- TaFe₄Zn [#216]: PBEsol+DMFT largest lasting moment of a d shell in the paramagnet 0.990 μB, largest instantaneous moment of a d shell 1.997 μB, mass enhancement of the quasiparticles 2.401
- NaSc2BiO6 [R3]: SevenNet-0 (machine-learned potential) bulk modulus 110 GPa
- manganese diphosphide [#191]: DFT (PBEsol) (remark: not the ground state) density of states within about 0.4 eV of the Fermi level 0.838 states/eV per atom, largest spin moment on one atom 2.809 μB
- BaAgLiSe2 [Cmme]: HSE06 hybrid DFT elastic Debye temperature 210.5 K
- NbAl₅ [#155]: LAK (remark: doubtful: it includes the strain energy of another functional's geometry) energy of formation -0.27 eV/atom
- Ge₃SeTe₂ [#71]: PET-OMAD-S (machine-learned potential) volume 24.3 Å³/atom
- Pt₅PdZn₄ [#123]: r2SCAN meta-GGA density of states within about 0.2 eV of the Fermi level 0.387 states/eV per atom
- Gd2S2Te [P-3m1]: CAM-B3LYP largest spin moment on one atom 6.869 μB
- BeAg₂SnS₄ [#121]: PET-MAD-S 1.6 (machine-learned potential) elastic constant C44 27.92 GPa, Poisson's ratio (Hill average) 0.333, longitudinal speed of sound in a polycrystal 4.466 km/s, transverse speed of sound in a polycrystal 2.236 km/s, elastic Debye temperature 270.0 K
- calcium ferrite-type CaAl₂O₄, +1.5% biaxial strain in the (001) plane: PET-OMat-S (machine-learned potential) volume 9.9 Å³/atom; vs measured: unstrained CaAl2O4 (P21/c): volume 12.73 Å³/atom (diffraction)
- Co₃Ga [#225]: BEEF-vdW net moment 1.04 μB/atom
- Ag₂ZnSiO₄ [#12]: r2SCAN meta-GGA density 6.793 g/cm³, mean distance to the nearest neighbour 1.905 Å, lattice constant a 12.26 Å, lattice constant b 2.858 Å, lattice constant c 5.234 Å, β of the conventional cell 95.67 °
- Zr₇PtSi₈ [#8]: PET-OMAD-S (machine-learned potential) energy of formation -0.89 eV/atom
- Ni₄Au₂CuAgPb₈ [#12], at 3 GPa: r²SCAN+SOC volume 20.4 Å³/atom
- Ni₅Mn₂Sb [#139]: r2SCAN meta-GGA net moment 0.00 μB/atom
- sodium tin bromide [#1], Cm order with 14% unlike pairs: rev-vdW-DF2 calculated band gap 2.67 eV
- W₂RuPt [#47]: HSE06 hybrid DFT density of states within about 0.2 eV of the Fermi level 0.357 states/eV per atom, mean Fermi velocity 8.158 10⁵ m/s
- Ir2Tl5 [C2/c]: r2SCAN meta-GGA elastic Debye temperature 139.7 K
- La₂Pd₄Pt₂Ga [#12]: DFT-LDA density of states within about 0.2 eV of the Fermi level 0.385 states/eV per atom
- HfVO4 [P4/nmm]: HSE06 hybrid DFT largest spin moment on one atom 1.090 μB
- MgCdGe [#216], +0.75% uniaxial strain along [111]: r2SCAN meta-GGA volume 22.1 Å³/atom
- Cu₂MoO₄ [#227]: LAK volume 11.8 Å³/atom
- MnFeCo₃Ni₃ [#38]: PBEsol+DMFT calculated band gap 0.00 eV
- wurtzite GaSb [P63mc]: DFT (PBEsol) shear modulus (Hill average) 30.07 GPa, Young's modulus (Hill average) 75.34 GPa, elastic constant C11 95.73 GPa, elastic constant C12 33.29 GPa, elastic constant C13 22.66 GPa, elastic constant C33 108.8 GPa; vs measured: GaSb (F-43m): shear modulus 34 GPa (polycrystal, 298 K); GaSb (zincblende, F-43m): Young's modulus 88 GPa (isotropic polycrystal average)